At the r²SCAN+rVV10 level, GdBi₃O₆ (#13) shows a magnetic moment per atom of 0.00 μB per atom.
At the DD-r²SCANH level, K₂P₄S₁₁ (#1) shows a difference between the lowest direct and fundamental band gaps (E_dir − E_g) in DD-r2SCANH of 0.10 eV.
According to r²SCAN+rVV10, ordered K₀.₅Na₂.₅Bi (#160) has a heat of formation of -0.48 eV/atom.
At the r²SCAN level, TcAl4 (Cm) shows a heat of formation of -0.40 eV/atom.
According to GGA-PBEsol, L21 Cu₂CoSn has a heat of formation of 0.18 eV/atom.
At the r²SCAN level, ScMnSi (#62) shows a maximum atomic magnetic moment μ_max of 3.36 Bohr magnetons, a spontaneous magnetization of 0.00 T, a Fermi-level spin polarization magnitude of 0.0 % and an energy change from FM to the most stable non-FM ordering of -123 meV per magnetic atom.
According to r²SCAN, chalcopyrite magnesium silicon diphosphide (#122) has an ε_∞ (r2SCAN) of 7.71. In experiments on it, the electronic permittivity is 7.423 (single crystal, in the basal plane, ellipsometry).
At the r²SCAN level, BaHg₂In₂ (#139) shows a magnetic moment per atom of 0.00 μB per atom.
According to PBE0, RbCdZrF₇ (#63) has a theoretical lowest direct bandgap of 8.23 eV, a calculated density of 4.28 g/cm^3 and a ΔE vs. competing phases of -18 meV/atom.
According to r²SCAN+rVV10, SrLaNiO₄ (#107) has a heat of formation of -2.72 eV/atom.
According to HSE, Mg₂CdP₂ (#156) has a theoretical lowest direct bandgap of 1.72 eV.
At the PBE+U level, AgNiF₃ (#221) shows a calculated density of 5.65 g/cm^3.